First-principles data

Al1 B1 N1 Sb1 [P$\bar{6}$m2] by r2SCAN0 (remark: doubtful: the k-mesh, or the interpolation on it, may be too coarse) → calculated band-gap energy 0.93 eV
SnSb [P4/mmm], -0.75% uniaxial strain along [110] by WC → calculated band-gap energy 0.00 eV [experiment: unstrained SnSb (alloy, R-3m): band gap = 0 eV (metallic, no gap)]
F3 Ga2 In2 N3 [R3] by DFT-PBE → calculated band-gap energy 0.94 eV
alpha-MoO$_3$ by r2SCANh → calculated band-gap energy 2.88 eV [experiment: band gap = 3.0 eV (orthorhombic layered)]
ordered Si$_{0.5}$Ge$_{0.5}$C [P$\bar{6}$m2], -0.75% equibiaxial strain in (10$\bar{1}$0) by DFT-HSE06 → calculated band-gap energy 1.97 eV
Hf2Ti3N5 [R-3m] by SCAN → calculated band-gap energy 0.00 eV
ordered Zr$_{0.25}$Ti$_{0.75}$O$_2$ [Immm] by DFT-HSE06 → calculated band-gap energy 3.44 eV
Br2 Cl1 Cu1 Na2 [P3m1] by DFT-PBE → calculated band-gap energy 1.37 eV
Cu2 O1 [Pn$\bar{3}$m] by PBE0 → calculated band-gap energy 2.83 eV [experiment: band gap = 2.17 eV (cuprite)]
GaAlO3 [R3c], +0.8% biaxial strain in the (0001) plane by HSE06@PBE → calculated band-gap energy 5.16 eV [experiment: GaAlO3 (alloy, R-3c): band gap = 6.45 eV (film, XPS energy-loss onset)]
ordered MoSe$_{1.75}$S$_{0.25}$, 2D sheet by HSE06@PBE → calculated band-gap energy 2.05 eV
galena (PbS) [Fm$\bar{3}$m], applied [001]–[110] shear of +2.4% by HSE06@PBE → calculated band-gap energy 0.69 eV [experiment: unstrained PbS (Fm-3m): band gap = 0.41 eV (powder, diffuse reflectance)]